Simulation summary

| compound | space group | system | experimental value | functional | remark | formation energy per atom [eV/atom] |
|---|---|---|---|---|---|---|
| ZrTiSi2 | Pmmn, no. 59 | - | - | DFT-PBE | - | -0.56 |
| ZrTiAs2 | P-6m2, no. 187 | P-6m2 ordered phase, 9% dissimilar pairs | - | LAK | doubtful: it includes the strain energy of another functional's geometry | -1.00 |
| Y2Tl5In | I4/mmm, no. 139 | - | - | MACE-MPA-0 (machine-learned potential) | - | -0.28 |
| RuNiAl2 | P4/mmm | - | - | DFT-PBE | - | -0.68 |
| lead zirconate | P4mm, no. 99 | - | - | DFT-r2SCAN | - | -2.70 |
| AuCuBrI | P3m1, no. 156 | - | - | DFT (LDA) | doubtful: it includes the strain energy of another functional's geometry | -0.20 |
| Ni2PAsS2 | P21 | - | - | DFT-r2SCAN | doubtful: it includes the strain energy of another functional's geometry | -0.40 |
| spinel cadmium aluminate | Fd-3m, no. 227 | - | formation enthalpy = -1917 kJ/mol (298 K, Kubaschewski's thermochemical tables) | MACE-MPA-0 (machine-learned potential) | - | -2.58 |